| formula | symmetry | case | functional | mean atomic volume [Å^3/atom] | experiment |
|---|---|---|---|---|---|
| La2ScAlO6 | P2_1/c | - | HSE06 | 12.0 | - |
| TlCuHfS3 | P2_1/m | - | r²SCAN | 22.4 | - |
| KLuMg6Se2S6 | P-3m1 | - | r²SCAN | 23.9 | - |
| Cs5V2Se6 | C2/m | - | PBEsol | 40.9 | - |
| WBO4 | I4_1/a | - | r2SCAN+U | 7.9 | - |
| nickel(II) sulfide | P4_2/mmc | nonmagnetic calculation | r²SCAN | 15.6 | NiS (R3m): volume = 14.02 Å³/atom (diffraction) |
| Bi7Te10I | P3m1 | - | rev-vdW-DF2 | 35.4 | - |
| Cu2ZnTi2Ta2O12 | Pnn2 | - | r2SCAN+U | 10.9 | - |
| PoSe3 | P2_1/m | - | optB86b-vdW | 28.4 | - |
| BaCaN4 | C2/m | - | r²SCAN | 15.6 | - |
| Ti5O8 | C2/m | - | r²SCAN | 10.6 | - |
| Cs4Li3Fe2Cr3O16 | P3 | - | r2SCAN+U | 18.0 | - |
| DyBiSbAsSe6 | P2_1/m | - | r2SCAN+rVV10 | 26.4 | - |
| As2Se2S | R-3m | - | r2SCAN+rVV10 | 22.1 | - |
| KTlIn2TeSe3 | P4/mbm | - | r2SCAN+rVV10 | 29.2 | - |
| CsRu(CN)3 | I-43m | - | r2SCAN+rVV10 | 17.5 | - |